First-principles data

Crystal & Symmetry & System & measured & Functional & Result \\
\hline
GaInPSb & Pmm2 & biaxially strained by +1% in the (100) plane & - & HSE & computed smallest direct gap 0.188 eV \\
CuCs5O2Te & P4/mmm & pressure: 1.5 GPa & - & TPSSh & computed smallest direct gap 1.841 eV \\
Cd5STe4 & R3m & at the lattice parameters of Hg5STe4 & - & HSE & computed smallest direct gap 1.095 eV \\
calcium ferrite-type CaAl2O4 & - & - & - & HSE & computed smallest direct gap 6.787 eV \\
TaGa2AsO8 & Cmmm & - & - & AM05 & computed smallest direct gap 1.134 eV \\
HgCaO2 & R-3m & +4.5% [11-20] uniaxial strain, lateral dimensions fixed & - & MVS & computed smallest direct gap 3.333 eV \\
InGa3Al2Sb6 & Pmm2 & - & - & GGA-PBEsol & computed smallest direct gap 0.169 eV \\
Hg4Zn2STe5 & P3m1 & - & - & PBE0 & computed smallest direct gap 0.535 eV \\
monoclinic gallium telluride & - & - & band gap 1.66 eV (layered, 300 K) & HSEsol & computed smallest direct gap 1.643 eV \\
Sr2TeBr2 & R-3m & +0.75% uniaxial strain along [0001] & - & GLLB-SC & computed smallest direct gap 5.618 eV \\
barium zirconate & I4/mcm & [110]–[001] shear strain: +4.5% & unstrained BaZrO3 (cubic perovskite, Pm-3m): smallest direct gap 4.89 eV (UV-visible transmittance) & PBE0 & computed smallest direct gap 5.284 eV \\
rubidium hexaiodotellurate & Fm-3m & - & - & r2SCAN50 & computed smallest direct gap 4.072 eV \\
GaAlSc2N4 & C2/m & - & - & HSE & computed smallest direct gap 2.825 eV; hole mass (harmonic mean over directions) 0.608 m_e; shear modulus (Hill average) 141.2 GPa; Young's modulus (Hill average) 353.2 GPa; Poisson's ratio (Hill average) 0.251; longitudinal speed of sound in a polycrystal 9.191 km/s \\
chalcopyrite magnesium germanium phosphide & - & - & MgGeP2 (sphalerite, F-43m): band gap 2.0 eV & SG4 & computed smallest direct gap 1.193 eV \\
Pb4SeTe3 & P4/mmm & - & - & HSE & computed smallest direct gap 0.754 eV \\
AlGaN2 & R-3m & - & - & PBEsol+SOC & computed smallest direct gap 2.874 eV \\
Al3InP2As2 & R3m & under biaxial strain of +2% in the (0001) plane, other dimensions fixed & - & r2SCAN-L & computed smallest direct gap 1.729 eV \\
HfLu2O5 & C2/c & at the lattice parameters of Lu2TiO5 & - & HSE & computed smallest direct gap 6.495 eV \\
As2SSe2 & R-3m & biaxially strained by -2.25% in the (0001) plane & - & HSE06+D3(BJ) & computed smallest direct gap 0.922 eV \\
InScZnSSe3 & P1 & - & - & HSE & computed smallest direct gap 3.247 eV \\
GaScAg2SSe3 & P1 & - & - & LAK & computed smallest direct gap 2.282 eV \\
zinc-blende cadmium selenide & - & biaxially strained by +1.5% in the (111) plane & unstrained CdSe (zincblende, F-43m): band gap 1.7 eV (300 K) & DFT-LDA & computed smallest direct gap 0.303 eV \\
Zr3HfO8 & Pmm2 & - & - & r2SCAN50 & computed smallest direct gap 9.115 eV \\
GaBa2O3Cl & P4/nmm & - & - & sX-LDA & computed smallest direct gap 3.553 eV \\